Simulation summary

PBEsol gives RhCuAl2 in P4/mmm a N(E) within ~0.2 eV of E_F of 0.290 states/eV per atom and an average band velocity magnitude at E_F of 7.405 10⁵ m/s.

r2SCAN predicts that FeB-type YPt in Pnma (-2.4% uniaxial strain along [001]) has a N(E) within ~0.2 eV of E_F of 0.550 states/eV per atom, a strain energy E_s of 4.038 meV atom⁻¹ and a σ (uniaxial, tension positive) of -2.343 GPa.

PBE gives N3 Sc2 Y1 in No. 164 (+2% equibiaxial strain in (101̄0)) a N(E) within ~0.2 eV of E_F of 0.020 states/eV per atom.

r2SCAN+rVV10 predicts that beta-tin germanium in No. 141 has a N(E) within ~0.2 eV of E_F of 0.362 states/eV per atom and an average band velocity magnitude at E_F of 14.15 10⁵ m/s.

PBE gives chromium monosilicide (CrSi) in No. 198 a N(E) within ~0.2 eV of E_F of 1.036 states/eV per atom.

LDA gives WCu in Cmmm (on the lattice of WAg) a N(E) within ~0.2 eV of E_F of 0.713 states/eV per atom and an average band velocity magnitude at E_F of 5.213 10⁵ m/s.

AM05 predicts that Co1 Ru1 in No. 6 has a N(E) within ~0.2 eV of E_F of 1.359 states/eV per atom, a DOS spin polarization near E_F of -9.59 % and a largest on-site spin moment of 1.397 μB.

PBEsol gives Pd4 Se1 in No. 114 (+1% (001) biaxial strain, out-of-plane dimension fixed) a N(E) within ~0.2 eV of E_F of 0.477 states/eV per atom, a strain energy E_s of 2.888 meV atom⁻¹ and a mean in-plane stress σ_∥ (positive = tensile) of 3.386 GPa.

LDA predicts that nickel (Ni) has a N(E) within ~0.2 eV of E_F of 1.603 states/eV per atom, an average band velocity magnitude at E_F of 2.949 10⁵ m/s, a DOS spin polarization near E_F of -79.20 % and a largest on-site spin moment of 0.638 μB. When it is measured, the ordered moment is 0.6 μB (for Ni, reduced to saturation at 0 K).

PW91 predicts that TaAl in P-6m2 has a N(E) within ~0.2 eV of E_F of 0.503 states/eV per atom and an average band velocity magnitude at E_F of 5.774 10⁵ m/s.

LDA gives Mo2 N3 Ru1 in No. 187 a N(E) within ~0.2 eV of E_F of 0.524 states/eV per atom.

PBE predicts that Mn1 Pd1 in No. 164 (remark: doubtful) has a N(E) within ~0.2 eV of E_F of 1.163 states/eV per atom and an average band velocity magnitude at E_F of 3.125 10⁵ m/s.

PBE gives fluorite-type tin dioxide in No. 225 (remark: doubtful) a N(E) within ~0.2 eV of E_F of 0.014 states/eV per atom.

LDA gives Co2 Mn1 in No. 164 (at 5 GPa) a N(E) within ~0.2 eV of E_F of 1.462 states/eV per atom and an average band velocity magnitude at E_F of 3.010 10⁵ m/s.

LDA+SOC gives Sn in P63/mmc a N(E) within ~0.2 eV of E_F of 0.078 states/eV per atom.

PBE predicts that FeCo2Ni4 in R-3m has a N(E) within ~0.2 eV of E_F of 1.118 states/eV per atom, a DOS spin polarization near E_F of -70.02 % and a largest on-site spin moment of 2.531 μB.

PBEsol gives LiCdPtSn in F-43m a N(E) within ~0.2 eV of E_F of 0.256 states/eV per atom, an average band velocity magnitude at E_F of 10.11 10⁵ m/s, a Hill-averaged shear modulus G_H of 30.15 GPa, a VRH Young's modulus of 82.20 GPa, a single-crystal elastic constant C11 of 115.2 GPa and a single-crystal elastic constant C12 of 92.39 GPa.

r2SCAN predicts that siderite (iron carbonate) (-2% equibiaxial strain in (112̄0)) has a N(E) within ~0.2 eV of E_F of 0.772 states/eV per atom, a DOS spin polarization near E_F of -100 % and a largest on-site spin moment of 3.665 μB. As measured, unstrained FeCO3 (calcite type, R-3c) has an ordered moment of 5 μB (for Fe, neutron diffraction).

PBE+D3 predicts that In1 Sr2 Tl1 Zn4 in No. 166 (using the Sr₂Hg₄TlIn cell parameters) has a N(E) within ~0.2 eV of E_F of 0.517 states/eV per atom.

LDA predicts that Hg1 Mg2 Pt1 in No. 194 has a N(E) within ~0.2 eV of E_F of 0.435 states/eV per atom.

PBEsol predicts that Al2 Cu1 Ni1 Ru1 in No. 107 has a N(E) within ~0.2 eV of E_F of 0.540 states/eV per atom.

r2SCAN predicts that D022 TiAl3 in I4/mmm has a N(E) within ~0.2 eV of E_F of 0.409 states/eV per atom and an average band velocity magnitude at E_F of 4.963 10⁵ m/s.

PBEsol predicts that Ru1 Si2 in No. 225 has a N(E) within ~0.2 eV of E_F of 0.754 states/eV per atom and an average band velocity magnitude at E_F of 5.649 10⁵ m/s.

r2SCAN gives GePbCSn in P3m1 a N(E) within ~0.2 eV of E_F of 0.228 states/eV per atom.